DFT results

Within r²SCAN+rVV10, the (102) surface of InBF4 (Pnma) (remark: perhaps lowered by a distortion) is found to have a surface energy of 0.2 J/m². Experimentally, Rh (Fm-3m) has a volume of 13.75 Å³/atom (diffraction). Within DFT-r2SCAN, elemental rhodium (No. 160) is found to have a volume of 14 Å³ per atom. Ag32Cu15Ga2O4(PO4)15 (P1) was studied in DFT-r2SCAN, where its magnetic moment equals 0.0 μB per atom. Within RPBE, a (10-14) slab of UHfC2 (uranium hafnium carbide) (No. 166) (remark: on (10−14), next to C, Hf and U) is found to have an energy of N2's fragments side by side in RPBE of -1.67 eV. SrCu2MnN2 (strontium copper manganese nitride) (No. 129) was studied in DFT-r2SCAN, where its density equals 6.01 g/cm³, its energy above competing phases equals 168 meV/atom, its cohesive energy equals 4.12 eV/atom and its states at Fermi level equals 0.30 per eV per atom. Experiment gives CoPt (tetragonal, P4/mmm) a saturation moment per atom of 1.18 μB (low temperature). Within DFT-r2SCAN, CoPt (P4/nmm) is found to have a magnetic moment of 1.1 μB per atom. Within DFT-r2SCAN, LiGd2SiB3O10 (Pc) is found to have a density of 5.50 g/cm³, an energy above competing phases of 2 meV/atom and a cohesive energy of 6.66 eV/atom. KNaBiS2 (potassium sodium bismuth sulfide) (No. 2) was studied in DFT-HSE06, where its calculated least direct gap equals 1.93 eV. Cu2Ti3Ta2O13 (C2/c) was studied in r²SCAN+U, where its volume equals 11 Å³ per atom. Within DD-r²SCANH with spin-orbit coupling, radium sulphide (No. 63) is found to have an excess of the least direct gap over the band gap by DD-r2SCANH of 0.00 eV. Within r²SCAN+rVV10, SrBr2 (P-3m1) is found to have a bulk modulus of 14 GPa. MoB2O6 (010) (No. 31) was studied in r²SCAN+U+rVV10, where its surface energy equals 0.5 J/m². Within DFT-r2SCAN, CaMg2AsP (No. 156) is found to have a formation energy of -1.1 eV per atom. Cd15SnGe16N32 (No. 1) (no spin) was studied in r²SCANh, where its calculated band gap equals 0.9 eV. Within DFT-r2SCAN, Ni3Ga2Al (P6/mmm) is found to have a magnetic moment of 0.0 μB per atom. Within DFT-r2SCAN, the (101) surface of GdCuHg10Se4S8 (P1) is found to have a surface energy of 0.3 J/m². Within r²SCAN+rVV10, CaMgAsI (No. 156) is found to have a volume of 29 Å³ per atom. V5W4S (vanadium tungsten sulfide) (No. 63) was studied in DFT-r2SCAN, where its volume equals 14 Å³ per atom. apatite-type Sr5(AsO4)3F was studied in an optimally tuned hybrid (PBE-based, with a spin-orbit correction), where its calculated excess of the least direct gap over the band gap, by the optimally tuned hybrid equals 0.03 eV. Zr5As4 (zirconium arsenide) (No. 193) was studied in DFT-r2SCAN, where its shear modulus equals 64 GPa and its Young's modulus equals 166 GPa. Ni3TeO6-type Mn2ScSbO6 was studied in r²SCAN+U, where its density equals 5.32 g/cm³. Within r²SCAN+rVV10, Ba2CuO3 (Immm) is found to have a density of 6.37 g/cm³, an energy above competing phases of -36 meV/atom and a cohesive energy of 5.11 eV/atom. MoB4 (P63/mmc) was studied in DFT-r2SCAN, where its bulk modulus equals 289 GPa. HgCd11Zn11BeO24 (No. 1) was studied in B3LYP, where its calculated band gap equals 1.8 eV. Within DFT-r2SCAN, WOsC (P63mc) is found to have a volume of 12 Å³ per atom. Be2B2PN5 (No. 5) was studied in DFT-r2SCAN, where its calculated least direct gap equals 4.47 eV. Within DFT-r2SCAN, Sr3GeI2 (C2/m) is found to have a shear modulus of 13 GPa and a Young's modulus of 33 GPa. In2AlSb3 (indium aluminum antimonide) (No. 119) was studied in G₀W₀@r²SCAN (with r²SCAN's spin-orbit coupling added), where its calculated least direct gap by G0W0 with spin-orbit coupling equals 0.75 eV and its calculated excess of the least direct gap over the band gap by G0W0 with spin-orbit coupling equals 0.00 eV. Within DFT-r2SCAN, a (010) slab of CsAlTe2 (cesium aluminum telluride) (No. 15) is found to have an ionization energy of 4.5 eV. A (10-12) slab of AgHfTi2Se6 (silver hafnium titanium selenide) (No. 162) was studied in DFT-r2SCAN, where its surface energy equals 0.4 J/m². Within r²SCAN+rVV10, NiGaF7 (nickel gallium fluoride) (No. 14) is found to have a formation energy of -2.2 eV per atom. Within DFT-r2SCAN, TiW2B4 (Immm) is found to have a density of 11.41 g/cm³, an energy above competing phases of 8 meV/atom, a cohesive energy of 7.17 eV/atom and a states at Fermi level of 0.30 per eV per atom.